Measurements on NaBO2 (R-3c) find a volume of 11.08 Å³/atom (diffraction). r2SCAN gives sodium metaborate in P21/c, monoclinic an atomic volume of 10.3 A^3/atom.

r2SCAN predicts that Ca5Ni9Sn2B2 (calcium nickel tin boride) in P-6m2, hexagonal has an atomic volume of 15.4 A^3/atom.